First-principles data

Within PBE, wolframite-type MoMnO4 [P2/c] (remark: of the electrons alone, at long wavelengths) is found to have a refractive index of 3.56 and a birefringence of 0.845. Measurements on MoMnO4 (C2/m) find a refractive index of 2.11 (mean index, strongly birefringent). Within HSE06+D3, AlScO3 perovskite [Pnma] is found to have an isotropic shear modulus of 141 GPa, an isotropic Young's modulus of 354 GPa, an isotropic Poisson's ratio of 0.255, an elastic constant C11 of 486 GPa, an elastic constant C12 of 166 GPa and an elastic constant C13 of 150 GPa. When it is measured, the shear modulus is 140 GPa (perovskite, isotropic aggregate). Within revPBE, Fe5Y3O12 [Ia-3d] is found to have a net moment of 0.25 μB/atom. Experiment gives it a saturation moment per atom of 0.251 μB (garnet, 0 K). stannite-type SnCoCu2S4 (r²SCAN-relaxed geometry) was studied in HSE06, where its theoretical least direct gap equals 1.57 eV. NiAs-type PbPt was studied in AM05, where its lattice constant a equals 4.300 Å and its lattice constant c equals 5.467 Å. Experiment gives it a = 4.258, c = 5.467 Å (anti-NiAs type, 298 K). Within r2SCAN+rVV10, GaN (remark: the highest polar mode's) is found to have a TO phonon at Γ of 559 cm⁻¹. In the lab, it shows a zone-centre TO phonon of 561 cm⁻¹ (wurtzite, 298 K, E1, Raman). Within HISS, CdSb [Pbca] (r2SCAN+rVV10 optimized structure) is found to have a theoretical least direct gap of 1.04 eV. Within OFR2, Ti5Ge3 [P63/mcm] is found to have a spin moment of Ti of 0.00 μB. stannite ZnCu2GeSe4 was studied in r2SCANh, where its theoretical least direct gap equals 0.75 eV. Experiment gives ZnCu2GeSe4 (I-4) a band gap of 1.38 eV (powder, diffuse reflectance). Within r2SCAN0, MnCsBr3 [P6_3/mmc] is found to have a lattice constant a of 7.688 Å and a lattice constant c of 6.518 Å. Experimentally, it has a = 7.609 Å (CsNiCl3 type). USi3 [Pm-3m] was studied in LDA, where its volume equals 15.6 Å³/atom. When it is measured, the volume is 16.36 Å³/atom (diffraction). monticellite (MgCaSiO4) [Pnma] was studied in PBE0, where its energy of formation equals -3.08 eV/atom. Measurements on it find a formation enthalpy of -2250 kJ/mol, or -3.3314 eV/atom (monticellite, 298 K). spinel Cr2HgS4 was studied in BEEF-vdW (remark: without LO-TO splitting), where its top optical phonon equals 351 cm-1. ZnMn2O4 [I41/amd] was studied in B3LYP (remark: the highest of several in any direction), where its LO phonon at Γ equals 722 cm⁻¹. Within PBE, Ca4GdO10B3 [Cm] is found to have an elastic constant C33 of 153 GPa, an elastic constant C44 of 29.9 GPa and an elastic constant C66 of 49.1 GPa. GdFeO3-type ZrBaS3 was studied in LAK, where its energy of formation equals -2.13 eV/atom. HfPbO3 [Pbam] was studied in r2SCANh, where its energy of formation equals -2.76 eV/atom. Within PBE0, rock salt CaTe [Fm-3m] is found to have a bulk modulus of 39 GPa. When it is measured, the bulk modulus is 41.8 GPa (high-pressure X-ray diffraction). Within AM05, Sc2Co [I4/mcm] is found to have a lattice constant a of 6.222 Å and a lattice constant c of 5.547 Å. In experiments on Sc2Co (I4/mcm), a = 6.375, c = 5.616 Å (CuAl2 type). Within r2SCAN+rVV10, D022 NbAl3 [I4/mmm] is found to have a cohesive energy of 4.98 eV per atom. Within AM05, fluorite-type SrCl2 [Fm-3m] is found to have a TO phonon at Γ of 129 cm⁻¹. In experiments on it, the zone-centre TO phonon is 141 cm⁻¹ (fluorite, F1u mode, infrared). corundum-type Ta2Mg4O9 [P-3c1] was studied in PBE, where its energy of formation equals -2.82 eV/atom. tetragonal SrC2 [I4/mmm] was studied in revPBE, where its volume equals 19.9 Å³/atom. Experimentally, it has a volume of 19.09 Å³/atom (diffraction). rock salt CrN [Fm-3m] was studied in vdW-DF3-opt2, where its energy of formation equals -0.66 eV/atom. As measured, it has a formation enthalpy of -123.1 kJ/mol (298 K).